Formula, Space group, System, Method, Remark, Result, observed
CoRhMnSi, F-43m, -, PBEsol, -, compression modulus 237 GPa, -
Sr₂Li₃NaS₄, Cm, -, r²SCAN, -, mean Li–neighbor distance (4 nearest neighbors) 2.570 Å, -
CuGeAsTe, R3m, -, TM, -, ΔH_f 0.05 eV per atom, -
Sn₃TiS₆Se₂, R-3m, -, PBEsol, -, calculated minimum direct band gap 0.331 eV, -
CdMg₂S₃, Cc, -, r²SCAN, -, V/N 23.5 Å^3/atom, -
chalcopyrite MgSiN₂, I-42d, -, HISS, -, calculated bandgap energy 5.46 eV, MgSiN2 (Pna21): band gap = 5.6 eV (X-ray emission and absorption)
SrAl2C2, P-3m1, +0.8% biaxial strain in the (0001) plane, PET-OMat-S (machine-learned potential), -, V/N 14.6 Å^3/atom, -
AlB2N3, Cm, "+2% biaxial strain in the (001) plane, other dimensions held", HSE06, -, calculated minimum direct band gap 4.554 eV, -
AlInCu₂S₄, I-42m, -4.5% uniaxial strain along [001], AM05, -, lowest Γ-point phonon frequency excluding acoustic modes (imaginary reported as negative) 67.75 cm⁻¹, -
Ru2Al3, I4/mmm, "+2% uniaxial strain along [100], other dimensions held", PET-OMat-S (machine-learned potential), without LO-TO splitting, highest-frequency Γ mode without LO–TO splitting 383 cm⁻¹, -
NiAlPr₂O₆, R-3, -, r²SCAN, -, magnetization M 0.50 μ_B/atom, -
RbCO₃, R-3c, -, r²SCAN, -, V/N 20.2 Å^3/atom, RbCO3 (P21/c): volume = 15.37 Å³/atom (diffraction)
W₂NiCoAs₄, P-3m1, -, SevenNet-l3i5 (machine-learned potential), -, V/N 15.3 Å^3/atom, -
CaZrSiGeO7, P1, -, LDA, doubtful: it includes the strain energy of another functional's geometry, enthalpy of mixing ΔH_mix from the C2 end members CaZrSi₂O₇ and CaZrGe₂O₇ 1.196 meV/atom, -
rock-salt BaO, -, "+2.4% biaxial strain in the (001) plane, other dimensions held", PBEsol, -, calculated bandgap energy 1.86 eV, "unstrained BaO (cubic, Fm-3m): band gap = 3.8 eV (300 K)"
magnetite (Fe3O4), Fd-3m, at 20 GPa, PBEsol, "doubtful: the run may have ended in a false, metastable or unconverged electronic or spin state", lowest Γ-point phonon frequency excluding acoustic modes (imaginary reported as negative) 162.7 cm⁻¹, -